## CrNbO5 (P-1)
r2SCAN+U+rVV10 results
V/N: 11 Å³/atom

## cesium neodymium telluride CsNdTe4 (P4/nbm)
r2SCAN+rVV10 results
V/N: 38 Å³/atom

## barium zirconium oxide Ba3ZrO5 (P63/mmc)
DFT-r2SCAN results
V/N: 19 Å³/atom

## ScSbSe2 (Pnma), spin-restricted
r2SCAN+rVV10 results
V/N: 28 Å³/atom

## zinc aluminum oxide ZnAl3O5 (P63mc)
DFT-r2SCAN results
V/N: 11 Å³/atom

## sodium ruthenium oxide NaRuO3 (R-3c)
DFT-r2SCAN results
V/N: 11 Å³/atom

## LiBe3O(BO3)(CO3) (P1)
DFT-r2SCAN results
V/N: 9 Å³/atom

## copper iridium oxide CuIrO4 (Cmmm)
DFT-r2SCAN results
V/N: 10 Å³/atom

## yttrium gallium oxide YGaO2 (P31m)
DFT-r2SCAN results
V/N: 15 Å³/atom

## La4BeAl2SiO12 (I4/mmm)
DFT-HSE06 results
V/N: 10 Å³/atom

## sodium tin oxide Na2SnO3 (C2/c)
DFT-HSE06 results
V/N: 12 Å³/atom

## LiSc2CuGaH (P4/nmm)
DFT-r2SCAN results
V/N: 15 Å³/atom

## lanthanum hafnium nitride La3Hf4N3 (P21/m)
DFT-r2SCAN results
V/N: 20 Å³/atom

## KFe4N4 (I4/m)
DFT-r2SCAN results
V/N: 12 Å³/atom

## AlPO4 (P4/m)
DFT-r2SCAN results
V/N: 10 Å³/atom
experimental value: AlPO4 (P3121): volume 12.86 Å³/atom (diffraction)

## MgSbO(PO4) (P-1)
r2SCAN+U+rVV10 results
V/N: 12 Å³/atom